Simulation summary

| formula | space group | case | theory | remark | result | experiment |
|---|---|---|---|---|---|---|
| ordered In0.5Ga0.5S | #160 | - | PBEsol+D3(BJ) | - | V/N 22 A^3/atom | - |
| CoFeNi2 | P4mm | +2% uniaxial strain along [001] | EAM (force field) | - | ΔE vs. the undeformed cell 1.005 meV per atom; uniaxial stress (+ tensile, − compressive) 1.616 GPa | - |
| Ta4NiAl11 | C222 | -1% biaxial strain in the (001) plane | LDA | - | DOS within ~0.4 eV of EF 0.377 states/eV per atom; ΔE vs. the undeformed cell 3.621 meV per atom; direction-averaged in-plane stress σip (positive for tension) -3.865 GPa | - |
| YSc2In2N5 | #160 | R3m atomic arrangement with 25% mixed pairs | PBEsol | - | E_rel (reference: R-3m ordering, 0% unlike pairs) 8.930 meV per atom | - |
| ordered MnSe0.5Te0.5 | #187 | - | rSCAN | - | maximum site-projected spin moment 4.247 μ_B | - |
| W2ReO9 | Cmmm | +1.5% uniaxial strain along [100] | PET-OMAD-S (machine-learned potential) | - | V/N 14 A^3/atom | - |
| CuGaSe2 | #31 | - | r²SCAN+D3(BJ) | doubtful: it includes the strain energy of another functional's geometry | total-energy difference E − E(ordered I-42d) 68.21 meV per atom | - |
| CuAu-ordered AlGaAs2 | P-4m2 | -0.5% uniaxial strain along [100] | r²SCAN | - | V/N 23 A^3/atom | - |
| ordered Ge1.5Si1.5N4 | #5 | - | PBE | doubtful | hole eff. mass (directional harmonic avg.) 1.476 m_0 | - |
| Sc2Mn3O8 | #64 | - | PBE+U | - | lattice constant a 6.263 Å; lattice parameter b 11.79 Å; c-axis length 8.170 Å | - |
| ordered GaTe0.5Se0.5 | #160 | +2% equibiaxial strain in (0001), other strain components zero | SevenNet-0+D3(BJ) (machine-learned potential) | without LO-TO splitting | ω_max(Γ) 255 cm-1 | - |
| ordered In0.5Al0.25Ga0.25As | #6 | - | PBE | - | V/N 26 A^3/atom | - |
| ordered In0.5Ga0.5Se | - | two-dimensional structure, in-plane uniaxial ε = +1.6%, ⊥ shortest lattice translation, other dimensions kept constant | HSE06+D3(BJ) | - | theoretical Eg (direct) 2.148 eV | - |
| InSbS3 | - | two-dimensional structure | HSE06@PBE | - | ionisation energy 6.4 eV | - |
| ordered Sn0.5Ge0.5O | #129 | +1.5% biaxial strain parallel to (001) | r²SCAN+rVV10 | - | ΔE vs. the undeformed cell 4.380 meV per atom; direction-averaged in-plane stress σip (positive for tension) 3.213 GPa | - |
| FeNiB2 | Amm2 | -2.4% biaxial strain in the (001) plane | PBE | - | longest Fe–X distance (X = first-shell neighbor) 2.158 Å; lattice strain perpendicular to the (001) planes 2.011 % | - |
| YIn3 | #221 | in the unit cell of YTl3 | r²SCAN | doubtful | ⟨vF⟩ 7.159 10⁵ m/s | - |
| Al4Se3S | P3m1 | +1.5% biaxial strain in the (0001) plane | r²SCAN | - | hole eff. mass (directional harmonic avg.) 0.482 m_0 | - |
| Pb2HfSnO6 | #25 | +3.6% equibiaxial strain in (001), other strain components zero | HSE06@PBE | - | theoretical Eg (direct) 3.150 eV | - |
| zincblende ZnSe | #216 | +3% biaxial strain parallel to (001) | WC | - | theoretical E_gap 1.0 eV | unstrained ZnSe (F-43m): band gap = 2.58 eV (298 K, direct) |
| β′-NbRu | - | - | PBE | - | V/N 16 A^3/atom | volume = 15.88 Å³/atom (diffraction) |
| Sb2SeTe2 | - | two-dimensional structure, biaxial strain ε∥ = +1% | WC | - | theoretical E_gap 0.6 eV | - |
| TiS2 | #122 | at p = 1 GPa | PBEsol | - | V/N 23 A^3/atom | TiS2 (C2/m) at ambient pressure: volume = 39.12 Å³/atom (diffraction) |
| Zn3P2 | #224 | - | PBEsol | - | lattice constant a 5.619 Å; ρ_calc 4.832 g cm⁻³; mean nearest-neighbour distance 2.433 Å | Zn3P2 (tetragonal D5_9 type, P42/nmc): density = 4.55 g/cm³ |